When Ti5Pb in Cmmm (under biaxial strain of +1% in the (001) plane, other dimensions fixed) is calculated with PBEsol, the near-Fermi-level density of states (DOS, window half-width ≈ 0.2 eV) is 1.270 states/eV per atom, the total energy per atom referenced to zero strain is 2.494 meV/atom and the half-trace of the in-plane stress tensor (compression negative) is 2.312 GPa.
When Sr2FeCuO4 in C2/m is calculated with r2SCAN, the cell volume per atom is 15.1 Å3/atom.
We ran OFR2 on Hf2TaSi2 in P4/mbm and found that its ΔH_f is -0.80 eV/atom.
We ran rVV10 on C8H10FNO in P-1 (remark: doubtful) and found that its directional harmonic mean hole mass ⟨1/m_h*⟩⁻¹ is 7.319 mₑ.
We ran PBEsol on BaGe3S4 in Cmmm and found that its cell volume per atom is 22.3 Å3/atom.
We ran LDA on MnPd5As in P4/mmm (all spins aligned parallel) and found that its near-Fermi-level density of states (DOS, window half-width ≈ 0.4 eV) is 0.334 states/eV per atom, its spin polarization near the Fermi level is 41.17 % and its largest single-site spin moment (m_max) is 3.946 μB.
When CuHg2AlSe4 in Cm is calculated with M06-HF, the calculated band gap is 5.69 eV.
When Si3C4 in C2/m (+4.5% shear strain between [100] and [010]) is calculated with r2SCAN, the calculated band gap is 0.80 eV.
When montroydite (HgO) in Pnma (+1.5% uniaxial strain along [100]) is calculated with r²SCAN+D3(BJ), the frequency of the lowest Γ-point optical mode (negative values denote imaginary frequencies) is 38.56 cm-1.
We ran HSE06 on Cd2Pb4Se3S3 in P1 and found that its calculated direct gap E_g,dir is 1.824 eV.
We ran PBEsol on CuSn2Bi in P2_1/m (cell parameters taken from AgSn2Bi) and found that its calculated band gap is 0.00 eV.
When ordered Sc0.6In0.2Al0.2N in R3m (under an applied pressure of 4 GPa) is calculated with r2SCAN, the a is 3.144 Å, the lattice parameter c is 38.13 Å, the density is 5.292 g/cm3, the average nearest-neighbor distance is 2.197 Å, the shortest bond length from Sc to its first coordination sphere is 2.210 Å and the longest Sc–neighbour distance in the first coordination sphere is 2.235 Å.
We ran HSE06 on rocksalt SnTe (uniaxial [001] strain of -0.8%) and found that its cell volume per atom is 31.8 Å3/atom. Experimentally, unstrained SnTe (Fm-3m) has a volume of 31.11 Å³/atom (diffraction).
We ran MS1 on GdCN2F in Cmcm and found that its effective mass of electrons is 1.70 mₑ.
When beta-PbO in Pbcm is calculated with HSE06+BSE, the median photon energy hν for optical transitions is 4.593 eV.
When C11H7N in P2_1 (+2.25% biaxial strain parallel to (001)) is calculated with r²SCAN+D3(BJ), the a is 3.939 Å, the unit cell dimension b is 13.81 Å, the lattice parameter c is 7.215 Å, the density is 1.317 g/cm3, the average nearest-neighbor distance is 1.141 Å and the shortest bond length from H to its first coordination sphere is 1.082 Å.
We ran rev-vdW-DF2 on WVTe4 in Cm and found that its near-Fermi-level density of states (DOS, window half-width ≈ 0.2 eV) is 0.442 states/eV per atom.
When Mn3FeCo2Ni6 in Pmm2 (+2% biaxial strain in the (001) plane) is calculated with PBEsol (remark: doubtful), the total energy per atom referenced to zero strain is 11.55 meV/atom.
When Co7Ni3 in C2/m is calculated with N12, the ΔH_f is 0.01 eV/atom.
When Al7Bi3As2Sb2 in R3m is calculated with r2SCAN, the ΔH_f is -0.20 eV/atom.
We ran PET-OMat-S (machine-learned potential) on Ti4CrC2N3 in R3m and found that its single-crystal elastic constant C44 is 171.0 GPa, its ν (Hill average) is 0.226, its polycrystalline P-wave velocity is 9.354 km/s, its transverse acoustic velocity v_T in polycrystalline form is 5.568 km/s and its Debye temperature Θ_D from the average sound velocity is 861.5 K.
When Co3RuNi4Si4 in Cm is calculated with PBEsol, the ΔH_f is -0.55 eV/atom.
When ZnHg2SSe2 in P3m1 (at 3 GPa) is calculated with r2SCAN, the cell volume per atom is 20.4 Å3/atom.
We ran r²SCAN+D4 on C4H6N4O4 in R-3 (under an applied pressure of 2 GPa) and found that its cell volume per atom is 8.3 Å3/atom. Measurements on C4H6N4O4 (R-3) at ambient pressure find a volume of 9.41 Å³/atom (293 K, diffraction).
We ran rVV10 on C18H8N4O2 in C2/m (uniaxial [100] strain of -2%) (remark: doubtful) and found that its directional harmonic mean hole mass ⟨1/m_h*⟩⁻¹ is 1.842 mₑ.
When ScAlSi2 in P-3m1 is calculated with r²SCAN+SOC, the near-Fermi-level density of states (DOS, window half-width ≈ 0.2 eV) is 0.239 states/eV per atom.
We ran sX-LDA on HfPt2S2Se4 in P3m1 (-2.4% biaxial strain parallel to (0001)) and found that its calculated band gap is 0.57 eV.
We ran r2SCAN on CrFe5Zn2 in I4/mmm (remark: doubtful: it relaxed to a cell whose proportions differ from the given one's by over 8%) and found that its ΔH_f is 0.08 eV/atom.
When Mg2LiAlTe4 in I-42m is calculated with evGW0@PBEsol, the calculated direct gap E_g,dir is 3.678 eV.
We ran LDA on Zr2VN3 in Immm (ε = +1% along [100], all other strain components zero) and found that its near-Fermi-level density of states (DOS, window half-width ≈ 0.2 eV) is 0.541 states/eV per atom, its spin polarization near the Fermi level is 29.90 % and its largest single-site spin moment (m_max) is 1.258 μB.
We ran r²SCAN+rVV10 on Cr3MnSe8 in R-3m (under biaxial strain of -4.5% in the (0001) plane, other dimensions fixed) and found that its magnetic moment per atom is 0.81 Bohr magnetons per atom.
We ran HSE06 on Au in R-3m and found that its calculated band gap is 0.00 eV. In the lab, Au (phase not stated) shows a band gap of 0 eV (a metal, no gap).